First-principles data

| Compound | Symmetry | System | Method | Remark | Result | expt. |
|---|---|---|---|---|---|---|
| rhombohedral IrCo3GeSi3 | R3 | - | PBE | - | calculated occupied-unoccupied gap 0.000 eV | - |
| Na2CuF4 | P21/c | (010) surface, 4.6 Å film | PBE+D4 | - | IP 5.90 eV | - |
| silicon-I | - | (110) facet, H-capped slab of thickness 11.5 Å | optB88-vdW | - | CBM depth below vacuum 3.82 eV | - |
| trigonal MoSi3C4 | P3m1 | (11-20) facet, 4.7 Å thick film | PBE | - | calculated E_gap 0.00 eV | - |
| β-yttrium disilicate | C2/m | - | vdW-DF-cx | doubtful: it includes the strain energy of another functional's geometry | ΔHf -3.36 eV per atom | - |
| trigonal SnSi7 | P3m1 | - | GFN1-xTB (tight binding) | - | average DOS within approximately ±0.4 eV of the Fermi level 0.122 states/eV per atom | - |
| Mg4MnO5 | R-3m | neutral O vacancy (site 2 of 3), 40-atom cell | LDA | doubtful: the moment doesn't fit the electron count, so bands are partly filled on this k-mesh | net magnetic moment of the simulation cell (spin only) 18.87 Bohr magnetons; maximum local spin moment 4.405 Bohr magnetons | - |
| cubic SnSi3Ge4 | P-43m | - | PET-MAD-S 1.6 (machine-learned potential) | - | bulk modulus 70 GPa | - |
| tetragonal WGeSi | I4mm | Ti_{W} center, 1 of 9 replaced | PBE | - | lattice parameter along the a axis 3.287 Å; unit-cell parameter c 8.107 Å; average nearest-neighbor distance at the 10-coordinate dopant site 2.687 Å; relative change in mean atomic volume 0.378 % | - |
| 2H-molybdenum ditelluride | - | As_{Te} center, 1 of 16 replaced | LDA | - | calculated largest gap near EF 0.278 eV; calculated occupied-unoccupied gap 0.000 eV | undoped MoTe2 (2H, P63/mmc): band gap 0.88 eV (300 K, infrared measurement at ambient conditions) |
| LiI | Fm-3m | (110) surface, 12.8 Å film | PET-OMAD-S (machine-learned potential) | - | E_surf 0.21 J m-2 | - |
| O3-NaScO2 | R-3m | Hf substituting for Sc, 1 in 7 | PBEsol | - | lattice parameter along the a axis 3.149 Å; unit-cell parameter c 16.29 Å; relative change in mean atomic volume 0.636 % | - |
| InGaS2 | P63mc | - | rVV10 | - | lowest ω_opt(Γ) (< 0 if imaginary) 20.67 cm-1 | - |
| CoFe | - | (110) film, about 8 Å thick, with Pt for the outermost Fe | r2SCAN | - | workfunction 5.28 eV | - |
| orthorhombic Mg3RuC4 | Immm | (100) facet, 3.4 Å thick film | r2SCAN+D3(BJ) | - | E_surf 1.45 J m-2 | - |
| trigonal In2AlSb3 | P3m1 | (11-20) facet, 6.8 Å thick film | PBEsol | - | IP 4.73 eV | - |